According to r²SCAN, a GaHg2Mg5(111) slab (I4/mcm, #140) has a surface energy per unit area of 0.70 J m-2.

According to r2SCAN+U, delafossite CoCuO2 (R-3m, #166) has a frequency of the highest optical mode at q = 0 neglecting LO–TO splitting of 738 cm⁻¹, a strength of the most intense infrared absorption line normalised to the summed strength of all lines of 80 %, a band strength A of the most intense infrared absorption of 1128 km/mol per formula unit, a summed intensity of all IR-active modes per unit volume of 35.78 km/mol per Å³ and a frequency of the most intense IR-active mode of 617 cm⁻¹.

Experimentally, BaAl2O4 (P6322) has a volume of 14.88 Å³/atom (diffraction). According to r2SCANh, BaAl2O4 (P-31m) has a volume of 14.4 Å³/atom.

At the HSE06 level, jadeite (AlNaO6Si2) shows a calculated smallest direct gap of 7.43 eV.

According to r²SCAN, Nb4NiZr4 (I4/mmm, #139) has a volume of 19.2 Å³/atom.

According to GGA-PBEsol, Pt9SnTi2 (P4/mmm, #123) has a shear modulus of 94 GPa and a Young modulus of 251 GPa.

According to HSE06, on the structure from r2SCAN+U, Nb3O8V3 (P2_1/m, #11) has a high-frequency dielectric constant (HSE06) of 10.26.

At the r²SCAN level, RbB2AsO6 (R-3) shows a magnetic moment per atom of 0.00 μB per atom.